Computed values

According to DFT (LDA), ZrTiSi2(010) (Pmn21, #31) (13.4 Å film) has a DOS within ~0.2 eV of E_F of 0.556 states/eV per atom.

At the DFT (PBEsol) level, the (11-20) surface of L11 PtCu (R-3m) (8.2 Å film) shows a work function of 5.0 eV.

According to optB86b-vdW, MnCo3(111) (Pm-3m, #221) (3.9 Å film) (remark: doubtful) has a work function of 5.4 eV.

At the DFT (PBEsol) level, O3-KCrS2(11-20) (5.4 Å film) shows a work function of 3.2 eV.

According to DFT (PBEsol), NbSiC2(11-20) (R3m, #160) (8.0 Å film) has a γ_surf of 1.9 J m-2.

At the optB88-vdW level, CrB-type CaSi (remark: doubtful) shows an average electron speed at the Fermi level of 3.495 10⁵ m/s.

According to PBE+D4, substitutional gallium (GaAl) in Al (Fm-3m, #225) (1 in 27) has a DOS within ~0.4 eV of E_F of 0.414 states/eV per atom.

According to SCAN, ZrBr4 (P2/c) (remark: doubtful) has a harmonic mean of the directional hole effective masses of 1.271 m_e.

At the HSE06@PBE level, a two-dimensional (2D) nanosheet of HfS3 (P21/m, #11) (2 layers) shows a calculated energy band gap of 2.0 eV. In experiments on bulk HfS3 (ZrSe3 type, P21/m), the optical gap is 1.95 eV (diffuse reflectance spectroscopy).

According to HSE06@PBE, a sheet of orthorhombic GeS (Pnma) (5 layers) has an electron affinity of 3.3 eV. In experiments on GeS (Pnma), the electron affinity is 4.11 eV (photoemission ionisation energy minus band gap).

At the DFT (PBEsol) level, a manganese atom occupying a silver lattice site (MnAg) in AgIn3 (P63/mmc, #194) (1 in 6) shows a ΔE_sub of 1.2 eV.

At the DFT (PBE) level, WMo(010) (Cmmm, #65) (8.9 Å film) shows a work function of 4.7 eV.